Simulation summary

DFT-r2SCAN predicts that Lu4Fe3O12 (C2/m) has a mean atomic volume of 11 Å^3/atom.

G₀W₀@r2SCAN predicts that hexagonal MoTe2 (start: r²SCAN) has a smallest direct quasiparticle gap from G0W0 on top of r2SCAN of 1.45 eV and a r2SCAN-based G0W0 direct–fundamental gap difference of 0.09 eV. In the lab, it shows a smallest direct gap of 1.06 eV (spectroscopic ellipsometry).

r2SCAN+rVV10 predicts that Ag2Cl4Pd (P21/c, monoclinic) has a magnetization M of 0.0 μB per atom.

DFT-PBE gives OsTa (Pm-3m, cubic) an enthalpy of formation of -0.2 eV atom⁻¹.

DFT-r2SCAN gives B2LuRu (Pnma, orthorhombic) a computed energy band gap of 0.0 eV. Measurements on it find a band gap of 0 eV (orthorhombic B2LuRu type, a metal, no gap).

DFT-r2SCAN gives AlCs2F6K (P-1, triclinic) a mean atomic volume of 18 Å^3/atom.

DFT-r2SCAN predicts that Gd3Pt5Se (I4/mmm) has an enthalpy of formation of -1.3 eV atom⁻¹.

DFT-r2SCAN gives CdNiO6Pt2 (Cmmm, orthorhombic) a magnetization M of 0.0 μB per atom.

DFT-HSE06 gives Ag4CuSe3Tl (Aem2, orthorhombic) a computed energy band gap of 0.5 eV.

DFT-r2SCAN gives K9V2P4F5 (Fmm2) a theoretical density of 2.19 g/cc, an energy above the convex hull of competing phases of 46 meV per atom, a cohesive energy of 3.49 eV atom⁻¹ and a N(E_F) of 0.02 per eV per atom.

r2SCAN+U+rVV10 predicts that MnPoBr6 (R3) has a mean atomic volume of 32 Å^3/atom.

r2SCAN+rVV10 predicts that C2SbH6Cl (P21/m, monoclinic) has a computed energy band gap of 3.0 eV.

DFT-r2SCAN gives Ag2Cs2F13 (P-1, triclinic) a magnetization M of 0.1 μB per atom.

r2SCAN+U gives AlFeNd2O6 (P21/m, monoclinic) (remark: 4f levels left out) a computed minimum direct band gap of 2.81 eV.

rev-vdW-DF2 predicts that BrOY (R-3m, rhombohedral) has an enthalpy of formation of -3.1 eV atom⁻¹.

DFT-r2SCAN predicts that FN3SZr3 (Cmcm, orthorhombic) has a computed minimum direct band gap of 2.42 eV.